Calculated properties

When tetragonal Al8NiSc2 (#123) is calculated with optPBE-vdW, the cell volume per atom is 17 Å³ per atom.
We ran r²SCAN on wurtzite ZnSe (P63mc) (+2% biaxial strain in the (11-20) plane) and found that its cell volume per atom is 23 Å³ per atom. When unstrained ZnSe (P63mc) is measured, the volume is 22.39 Å³/atom (diffraction).
When orthorhombic Ir2Sc3YMg4 (#38) (-2.25% isotropic strain within the (010) plane) is calculated with PET-OMAD-S (machine-learned potential), the cell volume per atom is 21 Å³ per atom.
We ran EAM (force field) on monoclinic Pt5Ta (#12) (-1.5% isotropic strain within the (001) plane) and found that its cell volume per atom is 15 Å³ per atom.
When monoclinic Al4InAsPSb3 (#8) is calculated with LC-ωPBE, the cell volume per atom is 26 Å³ per atom.
When monoclinic Pb2Sn2STe2Se (#6) is calculated with DFT-LDA, the cell volume per atom is 28 Å³ per atom.
When w-boron arsenide (under 4 GPa pressure) is calculated with GGA-PBEsol, the cell volume per atom is 13 Å³ per atom. Measurements on BAs (F-43m) at ambient pressure find a volume of 13.63 Å³/atom (diffraction).
We ran r²SCAN on tetragonal Pb4SeTe3 (#123) (+1.5% isotropic strain within the (110) plane) and found that its cell volume per atom is 35 Å³ per atom.
We ran PET-MAD-S 1.6 (machine-learned potential) on tetragonal Al2GaPAs2 (#119) and found that its cell volume per atom is 22 Å³ per atom.
We ran optB88-vdW on tetragonal AuIr5 (#123) and found that its cell volume per atom is 15 Å³ per atom.
When cubic CdBa2SeO6 (#225) is calculated with GGA-PBEsol, the cell volume per atom is 14 Å³ per atom.
We ran HSE on tetragonal SnGeSeTe (#99) (remark: doubtful: the cell's symmetry or starting geometry may have kept it from a lower structure) and found that its cell volume per atom is 28 Å³ per atom.